DFT results

technetium tribromide in Fddd, orthorhombic
functional: r²SCAN+rVV10
ΔHf: -0.50 eV/atom

TiFeGe in Pnma, orthorhombic, no spin
functional: DFT-r2SCAN
ΔHf: -0.38 eV/atom

K5Nd2Te3 in R-3m, rhombohedral
functional: DFT-r2SCAN
ΔHf: -1.00 eV/atom

BaLaHg4 in P6/mmm, hexagonal
functional: DFT-r2SCAN
ΔHf: -0.60 eV/atom

KMnCrF6 in F-43m, cubic
functional: DFT-PBE
ΔHf: -2.63 eV/atom

Cs3ScSiS5 in C2/m, monoclinic
functional: DFT-HSE06
ΔHf: -1.48 eV/atom

Fr2CdSnPo4 in C2, monoclinic
functional: DFT-r2SCAN
ΔHf: -0.63 eV/atom

MgBeAl2 in Cmcm, orthorhombic
functional: DFT-r2SCAN
ΔHf: 0.03 eV/atom

ZnMnO2 in Pna2_1, orthorhombic
functional: PBE+U
ΔHf: -1.85 eV/atom

iron oxyfluoride in P31m, trigonal
functional: r²SCAN+U
ΔHf: -2.07 eV/atom

β-zinc oxalate
functional: DFT-r2SCAN
ΔHf: -1.34 eV/atom
lab value: formation enthalpy = -984.7 kJ/mol (powder)

Tl7Fe2O2Cl8 in P4/mmm
functional: DFT-r2SCAN
ΔHf: -1.19 eV/atom

CsPaS3 in Cmcm, orthorhombic
functional: r²SCAN+rVV10
ΔHf: -1.82 eV/atom

CsCa(OH)3 in P6_3/m, hexagonal
functional: DFT-r2SCAN
ΔHf: -1.80 eV/atom

RbHgF4 in Cmmm, orthorhombic
functional: DFT-r2SCAN
ΔHf: -1.89 eV/atom

CdAl4Sb4S in R3m, rhombohedral
functional: r²SCAN+rVV10
ΔHf: -0.36 eV/atom

CaSO4 in R3m
functional: DFT-r2SCAN
ΔHf: -2.27 eV/atom
lab value: CaSO4 (Cmcm): formation enthalpy = -1434.1 kJ/mol, or -2.4773 eV/atom (298 K, insoluble form)

FeO(OH)·H2O in Cm, monoclinic
functional: r²SCAN+U+rVV10
ΔHf: -1.21 eV/atom
lab value: Fe(OH)3 (phase not stated): formation enthalpy = -823 kJ/mol (298 K, precipitate)

Cu2Cr2Ti3Se8 in P-3m1, trigonal
functional: r²SCAN+rVV10
ΔHf: -0.91 eV/atom

ZrNbCH in P-3m1
functional: DFT-PBE
ΔHf: -0.66 eV/atom

Nb4H7 in P-43m
functional: DFT-r2SCAN
ΔHf: -0.26 eV/atom

Mg2CoMnO4 in Cmmm, orthorhombic
functional: r²SCAN+U
ΔHf: -2.31 eV/atom

CsRb4Cl5 in C2/m, monoclinic
functional: r²SCAN+rVV10
ΔHf: -2.23 eV/atom

Hf3PbC2 in P6_3/mmc, hexagonal
functional: DFT-r2SCAN
ΔHf: -0.88 eV/atom